[PET-OMat-S (machine-learned potential)] CoPt2Ni8 (space group C2/m), -0.5% biaxial strain in the (010) plane: total energy per atom referenced to zero strain = 0.435 meV atom⁻¹, mean in-plane normal stress in the tension-positive convention = -1.208 GPa
[HSE06] ilmenite-type nickel titanate, uniaxial strain ε = -2% along [0001]: a-axis length = 5.049 Å, lattice parameter c = 13.52 Å, ρ_calc = 5.159 g/cc, mean nearest-neighbor separation = 1.898 Å, shortest Ti–neighbor distance in the first coordination shell = 1.862 Å, maximum distance from Ti to its first-shell neighbors = 2.081 Å; vs measured: unstrained NiTiO3 (R-3): density = 5.097 g/cm³; unstrained NiTiO3 (R-3): a = 5.028, c = 13.812 Å (powder, X-ray diffraction)
[r2SCAN+D3(BJ)] C₄H₁₂Br₄CuN₂ (space group #15), under 3 GPa pressure: magnetic moment = 0.04 μB per atom
[PET-OMAD-S (machine-learned potential)] HfSnO₄ (space group #31), +3% [001] uniaxial strain, lateral dimensions fixed: total energy per atom referenced to zero strain = 8.181 meV atom⁻¹, uniaxial normal stress (compression negative) = 7.039 GPa